DFT results

AlB2N3 [Cm], P = 2.5 GPa by LDA -> V/N 8.3 Å^3/atom
TiNiSb [F-43m] by GGA-PBEsol -> enthalpy of formation -0.54 eV atom⁻¹
Re2MoS4Se2 [P-6m2] by HSE06+D3(BJ) -> density of electronic states g(E) within roughly 0.2 eV on either side of the Fermi level 0.329 states/eV per atom, spin polarisation near the Fermi level 81.71 %, maximum local spin moment 0.754 Bohr magnetons
CsHBrI [Pm] by DD-RSH-CAM -> computed band gap E_g 6.58 eV
RbLaO2 [R-3m] by LDA -> V/N 18.6 Å^3/atom; vs experiment: volume = 19.82 Å³/atom (diffraction)
Ga5Al2P3Sb4 [R3m], P = 6 GPa by HSE06 -> computed band gap E_g 0.28 eV
Mg3HgS4 [P-43m], P = 3 GPa by GGA-PBEsol (remark: without LO-TO splitting) -> maximum zone-center phonon frequency (no LO-TO splitting) 375 cm⁻¹
RbCoSe2 [I-4m2] by LDA -> V/N 23.3 Å^3/atom
VGaF6 [R-3], +1.5% (0001) biaxial strain by PBEsol+DMFT -> largest lasting magnetic moment of any d shell in the paramagnetic regime 1.969 Bohr magnetons, highest instantaneous on-site magnetic moment of the d electrons 2.081 Bohr magnetons
CuPSe [Pmn21] by GGA-PBEsol -> intrinsic resistivity at 300 K 29.2 μΩ-cm
Na6Al2As3P [Cm] by GGA-PBEsol -> V/N 23.5 Å^3/atom
Be2SeTe [P-4m2] by SevenNet-l3i5 (machine-learned potential) -> V/N 20.2 Å^3/atom
NiPtAl2 [P4/mmm] by r²SCAN -> ρ 9.680 g/cm3, mean nearest-neighbor separation 2.586 Å, unit-cell edge length a 4.060 Å, length of lattice vector c 3.202 Å, average distance from the Ni site to its 8 nearest neighbors 2.586 Å
Ga2Al2AsSb3 [P3m1] by SCAN+rVV10 -> density of electronic states g(E) within roughly 0.2 eV on either side of the Fermi level 0.031 states/eV per atom
CaAgZnSi2 [I-4m2] by SCAN -> density of electronic states g(E) within roughly 0.2 eV on either side of the Fermi level 0.189 states/eV per atom
InGa3NP2As [Pmm2] by MACE-MPA-0 (machine-learned potential) -> V/N 20.1 Å^3/atom
Pb3Bi2Se6 [R-3m] by r2SCAN+rVV10+SOC -> enthalpy of formation -0.46 eV atom⁻¹
LaMgNi2Ga2 [P-3m1], P = 6 GPa by r²SCAN (remark: without LO-TO splitting) -> maximum zone-center phonon frequency (no LO-TO splitting) 332 cm⁻¹
MoCl6 [P-31m], P = 1 GPa by PBEsol+DMFT -> largest lasting magnetic moment of any d shell in the paramagnetic regime 0.000 Bohr magnetons, highest instantaneous on-site magnetic moment of the d electrons 1.698 Bohr magnetons
CdCl3 [C2] by GGA-PBEsol -> average bond length from Cl to its 2 closest atoms 2.407 Å
Zr2N2Se [P63/mmc], P = 12 GPa by HSE06 -> computed band gap E_g 1.14 eV
Ca4AsBiO [I4mm] by vdW-DF -> hole effective mass (harmonic mean over directions) 0.275 m0
BeMgSn2P4 [I-42m] by rVV10 -> enthalpy of formation -0.29 eV atom⁻¹
CaYPtGa [Amm2] by r2SCAN+SOC -> density of electronic states g(E) within roughly 0.2 eV on either side of the Fermi level 0.684 states/eV per atom, average electron speed at the Fermi level 3.388 10⁵ m/s